formula, symmetry, case, functional, remark, result, expt.
MnTi2P2O10, Fdd2, -, DFT (r2SCAN), -, maximum spin magnetic moment on a single atom 4.640 μ_B, -
Cd2Zn2SeTe3, R3m, -, DFT-PBEsol, doubtful: it includes the strain energy of another functional's geometry, formation energy from the elements -0.41 eV atom⁻¹, -
ThCo2Ge2, P4/nmm, spins ferromagnetic, DFT-PBEsol, -, mean atomic volume 16.0 Å^3/atom, -
MoCo2B4, Immm, +1.5% equibiaxial strain in (010), DFT-PBEsol, -, mean atomic volume 8.2 Å^3/atom, unstrained MoCo2B4 (Immm): volume = 8.34 Å³/atom (diffraction)
Al4PAs2Sb, P3m1, on the lattice of Ga4PAs2Sb, GFN1-xTB (tight binding), -, Voigt–Reuss–Hill shear modulus 23.60 GPa; modulus of elasticity (Hill average) 58.76 GPa; single-crystal elastic constant C11 70.40 GPa; single-crystal elastic constant C12 27.47 GPa; single-crystal elastic constant C13 13.69 GPa; single-crystal elastic constant C33 95.70 GPa, -
SnSi3, P-4m2, lattice fixed to that of GeSi3, DFT (LDA), without LO-TO splitting, highest optical phonon frequency at Γ 537 cm-1, -
MgCd2ZnTe4, P3m1, -, rSCAN, -, harmonic average of the effective mass of holes over crystal directions 0.301 mₑ, -
zirconium tetrachloride (ZrCl4), P2/c, -, HSE06@PBE, -, calculated band gap E_g 5.19 eV, -
Ge2Y2Te5, P-3m1, -, DFT-PBEsol, -, volumetric mass density 5.931 g/cm3; average nearest-neighbor distance 2.957 angstrom; lattice constant a 4.246 angstrom; c 17.23 angstrom; average Y-site bond length (6 nearest neighbors) 3.064 angstrom, -
TiNbSi4, I4/mmm, lattice fixed to that of ScNbSi4, revTPSS, -, "near-Fermi-level density of states (DOS, window half-width ≈ 0.2 eV) 0.730 states/eV per atom", -
Cr2CN, R-3m, ferromagnetic, DFT (LDA), -, formation energy from the elements -0.36 eV atom⁻¹, -
scheelite-type sodium lanthanum tungstate, I-4, uniaxial strain ε = +2% along [001], r²SCAN+rVV10, -, calculated band gap E_g 4.44 eV, "unstrained NaLaW2O8 (I41/a): optical gap = 4.07 eV (powder, UV absorption spectroscopy)"
niobium dioxide (NbO2), I4/mmm, -, SevenNet-0 (machine-learned potential), -, formation energy from the elements -2.37 eV atom⁻¹, NbO2 (I41/a): formation enthalpy = -795 kJ/mol (298 K)
Li2HgSiTe4, I-42m, -, DFT-PBEsol, -, single-crystal elastic constant C33 35.18 GPa; single-crystal elastic constant C44 7.68 GPa; isotropic Poisson ratio (VRH) 0.353; polycrystalline longitudinal sound velocity 2.839 km s⁻¹; S-wave velocity of the polycrystalline material 1.354 km s⁻¹; Debye characteristic temperature from elastic data 146.3 K, -
Co2Ni2Si7Ge, Fmm2, -, PET-OMat-S (machine-learned potential), -, Voigt–Reuss–Hill shear modulus 45.88 GPa; modulus of elasticity (Hill average) 124.7 GPa, -
Cd5ZnS3Se3, P3m1, -, PET-OMat-S (machine-learned potential), without LO-TO splitting, highest optical phonon frequency at Γ 297 cm-1, -
ZrSiGe2, P3m1, -, LAK, doubtful: it includes the strain energy of another functional's geometry, formation energy from the elements 0.21 eV atom⁻¹, -
ZrPtS2Se2, -, sheet, DFT (r2SCAN), -, lattice constant a 3.675 angstrom; b-axis length 6.105 angstrom; average nearest-neighbor distance 2.470 angstrom; height difference Δz between the highest and lowest atoms 3.188 angstrom; shortest S–neighbor distance in the first coordination shell 2.419 angstrom; maximum distance from S to its first-shell neighbors 2.584 angstrom, -
anti-Ruddlesden-Popper Sr4Sb2O, I4/mmm, -, LAK, doubtful: it includes the strain energy of another functional's geometry, formation energy from the elements -1.72 eV atom⁻¹, -
aluminum antimonide (AlSb), Cmcm, -, DFT-PBE, -, "near-Fermi-level density of states (DOS, window half-width ≈ 0.4 eV) 0.322 states/eV per atom", -
LuScO2I2, P4mm, -, optB88-vdW, -, calculated band gap E_g 1.95 eV, -
CuPt-type PdAg, -, -, DFT-PBE, -, volumetric mass density 10.85 g/cm3; average nearest-neighbor distance 2.849 angstrom; lattice constant a 2.849 angstrom; c 14.00 angstrom; average Pd-site bond length (12 nearest neighbors) 2.852 angstrom, -
TaNbSe5, Cm, +3% uniaxial strain along [001], MACE-MPA-0 (machine-learned potential), -, total energy per atom referenced to zero strain 1.191 meV/atom; applied uniaxial stress (σ > 0 for tension) 0.339 GPa, -
Pb4CI4, I4/mmm, -, DFT-PBEsol, -, formation energy from the elements 0.02 eV atom⁻¹, -
indium monotelluride (InTe), -, "sheet, -2% in-plane biaxial strain", DFT-PBE, -, EA 3.85 eV, -
Ti2ZrMoSi4, Pm, -, DFT-PBE, -, mean atomic volume 15.4 Å^3/atom, -
copper chromium disulfide (CuCrS2), R-3m, uniaxial strain ε = -3% along [0001], TPSS, -, harmonic average of the effective mass of holes over crystal directions 0.527 mₑ; maximum spin magnetic moment on a single atom 2.879 μ_B, "unstrained CuCrS2 (R3m): ordered moment = 2.37 μB (for Cr, by neutron diffraction)"
cubic CsSnBr3, Pm-3m, -1% biaxial strain in the (110) plane, DFT (LDA), -, mean atomic volume 36.9 Å^3/atom, -
AgBSe2, Cm, at 5 GPa, PBE+D3, -, calculated band gap E_g 0.00 eV, -
Fe3CoNi3, Imm2, -, DFT-PBEsol, -, lattice constant a 2.462 angstrom; b-axis length 3.477 angstrom; c 17.57 angstrom; volumetric mass density 8.888 g/cm3; average nearest-neighbor distance 2.457 angstrom, -
GST124 (GeSb2Te4), -, "sheet, +2% in-plane biaxial strain", DFT-PBEsol, doubtful, EA 4.53 eV, -
In4AlN3As2, R3m, -, DFT-PBE, -, volumetric mass density 5.777 g/cm3; average nearest-neighbor distance 2.241 angstrom; lattice constant a 3.739 angstrom; c 48.29 angstrom; average As-site bond length (4 nearest neighbors) 2.586 angstrom, -